{"formula": "AgVO3 (silver metavanadate)", "sg": "Fmmm, #69", "xc": "HSE06 hybrid DFT", "valence-band N_v*K* at the HSE06 level": 1.8, "smallest eigenvalue of the HSE06 hole effective mass tensor [m_0]": 0.75, "HSE06-calculated hole mass m_h along the highest-mass direction [m_0]": 20.16, "HSE06 minimum direct VB1–VB2 splitting near the VBM [eV]": 1.19, "assured p-type complexity factor at the HSE06 level": 1.8, "assured valence-band density of states effective mass at the HSE06 level [m_0]": 1.86}
{"formula": "SrCaO2", "sg": "P4/mmm", "xc": "r2SCAN meta-GGA", "r2SCAN-BTE phonon thermal conductivity at room temperature, maximised over all directions [W/m-K]": 7.02}
{"formula": "NaSbS2 (sodium antimony disulfide)", "sg": "R-3m, #166", "xc": "r2SCAN meta-GGA", "magnetic moment [μ_B/atom]": 0.00}
{"formula": "Hf8O15", "sg": "P1, #1", "case": "(100) surface", "xc": "r2SCAN meta-GGA", "remark": "may be polar", "surface energy σ [J m⁻²]": 1.23}
{"formula": "Sn4Ge4SeS7", "sg": "P21", "case": "(001) surface", "xc": "r2SCAN+rVV10", "surface energy σ [J m⁻²]": 0.26}
{"formula": "2H delafossite AlAuO2", "case": "carriers: holes", "xc": "PBEsol, with the gap widened to HSE06's", "electronic dielectric constant with a scissor shift to the HSE06 band gap": 7.2, "static dielectric constant with the band gap corrected to the HSE06 value": 11.5}
{"formula": "ScCu2LuS4", "sg": "P3m1, #156", "case": "(11-20) surface", "xc": "r2SCAN meta-GGA", "surface energy σ [J m⁻²]": 0.75}
{"formula": "Sr2NiWO6", "sg": "I4/m", "measured": "volume = 12.22 Å³/atom (diffraction)", "xc": "r2SCAN+U", "cell volume per atom [Å3/atom]": 12.3}
{"formula": "C2H6B2F2", "sg": "P-1, #2", "case": "(101) surface", "xc": "r2SCAN+D4", "surface energy σ [J m⁻²]": 0.10}
{"formula": "WTi5O13", "sg": "P-1, #2", "xc": "HSE06 hybrid DFT", "calculated direct gap E_g^dir [eV]": 3.57, "calculated band gap including spin-orbit coupling [eV]": 3.54, "ρ_calc [g/cm^3]": 5.19, "energy relative to competing phases [meV per atom]": 43}
{"formula": "HgSbAs", "sg": "R3m, #160", "xc": "Meep, on r2SCAN+rVV10", "ER of the wire-grid polarizer (WGP) at 193 nm [dB]": 9.8, "193 nm transmittance as a wire-grid polarizer [%]": 27}
{"formula": "Cs2NiTe2", "sg": "Pbam", "case": "(100) surface, no spin", "xc": "r2SCAN+rVV10", "VBM depth below vacuum [eV]": 2.79}
{"formula": "Al2Cd3MgNa2Te8", "sg": "P1, #1", "xc": "HSE06 hybrid DFT", "cell volume per atom [Å3/atom]": 34.9}
{"formula": "HgMg2BiNa7TeO12", "sg": "C2, #5", "xc": "r2SCAN meta-GGA", "formation enthalpy [eV per atom]": -1.73}
{"formula": "NiFeGd", "sg": "Imma, #74", "xc": "r2SCAN meta-GGA", "incompressibility [GPa]": 104}
{"formula": "CrYTeO6", "sg": "P-31c, #163", "xc": "r2SCAN+U", "incompressibility [GPa]": 162}
{"formula": "Ga2CuNb", "sg": "P4/mmm, #123", "case": "(111) surface", "xc": "r2SCAN meta-GGA", "surface energy σ [J m⁻²]": 1.63}
{"formula": "BaReOsB2", "sg": "I-4m2", "xc": "Meep, on r2SCAN", "ER of the wire-grid polarizer (WGP) at 248 nm [dB]": 36.9, "248 nm transmittance as a wire-grid polarizer [%]": 44}
{"formula": "CdCs2GeO4", "sg": "Pca2_1, #29", "xc": "HSE06 hybrid DFT", "calculated band-gap energy [eV]": 4.21}
{"formula": "Pd3NiO6", "sg": "R3, #146", "xc": "r2SCAN+U", "incompressibility [GPa]": 196}
{"formula": "Sc2O", "sg": "P4_2/mnm, #136", "xc": "r2SCAN, with independent particles", "thin-film extinction coefficient (k) at λ = 365 nm": 1.51, "optical constant n of the film at a wavelength of 365 nm": 2.39}
{"formula": "Zr4Hf3ThTeS23", "sg": "Pm, #6", "case": "carriers: holes", "xc": "HSE06 hybrid DFT", "smallest eigenvalue of the HSE06 hole effective mass tensor [m_0]": 0.19, "assured valence-band density of states effective mass at the HSE06 level [m_0]": 1.33, "valence-band N_v*K* at the HSE06 level": 3.9, "assured p-type complexity factor at the HSE06 level": 3.9, "HSE06 minimum direct VB1–VB2 splitting near the VBM [eV]": 0.82}
{"formula": "NaAlSi6OC4N14", "sg": "P2_1, #4", "xc": "PBE0", "cell volume per atom [Å3/atom]": 13.5}
{"formula": "OsWTa8Sb2", "sg": "Pmm2, #25", "xc": "r2SCAN+rVV10", "formation enthalpy [eV per atom]": -0.16}
{"formula": "CdSb2Se2S2", "sg": "R-3m, #166", "xc": "r2SCAN+D4", "calculated band-gap energy [eV]": 0.57}
{"formula": "Ti3Po2O10", "sg": "P-1", "xc": "HSE06 hybrid DFT", "static dielectric constant ε_0": 141.8}
{"formula": "YTe (yttrium monotelluride)", "sg": "Cmcm, #63", "xc": "r2SCAN meta-GGA", "magnetic moment [μ_B/atom]": 0.00}
{"formula": "Al3Co2Mn5V2", "sg": "Immm, #71", "case": "(101) surface", "xc": "r2SCAN meta-GGA", "surface energy σ [J m⁻²]": 2.32}
{"formula": "ScNb3O6", "sg": "P-62m", "case": "temperature: 300", "xc": "r2SCAN meta-GGA", "r2SCAN-BTE phonon thermal conductivity at room temperature, maximised over all directions [W/m-K]": 39.98, "average lattice thermal conductivity κ_L at room temperature without isotope scattering (Boltzmann transport equation, r2SCAN) [W/m-K]": 32.10, "four-phonon (4ph) share of scattering among the phonons responsible for heat transport at room temperature from the Peierls–Boltzmann equation in r2SCAN [%]": 2.1, "cutoff MFP giving half of the total lattice thermal conductivity at room temperature by the BTE with the r2SCAN meta-GGA [nm]": 71.2, "lattice contribution to the thermal conductivity along a at room temperature (Boltzmann transport, r2SCAN functional) [W/m-K]": 39.98, "BTE-calculated b-direction phonon thermal conductivity κ_ph at room temperature in r2SCAN [W/m-K]": 39.98}
{"formula": "Hg2Yb", "sg": "P6/mmm, #191", "xc": "anisotropic Eliashberg theory in r2SCAN", "Tc within anisotropic Migdal-Eliashberg theory at the r2SCAN level [K]": 0.0}
{"formula": "NiLu2P2", "sg": "P6_3/mmc, #194", "xc": "r2SCAN meta-GGA", "G-modulus [GPa]": 67, "elastic modulus (E) [GPa]": 169}
{"formula": "Ag2CuTaTe4", "sg": "P-42m", "case": "temperature: 300", "xc": "Boltzmann equation in r2SCAN", "average lattice thermal conductivity at room temperature from the Boltzmann transport equation with r2SCAN [W/m-K]": 2.66, "κ_lat along the lowest-conductivity axis (T = 300 K, BTE, r²SCAN) [W/m-K]": 2.38, "ratio of maximum to minimum directional lattice thermal conductivity at room temperature from the Boltzmann transport equation with the r2SCAN functional": 1.36, "r2SCAN BTE mode-averaged phonon linewidth normalized by frequency at room temperature [%]": 2.46, "wave-like tunneling fraction of the lattice thermal conductivity at room temperature from the Boltzmann transport equation with r2SCAN [%]": 1.49}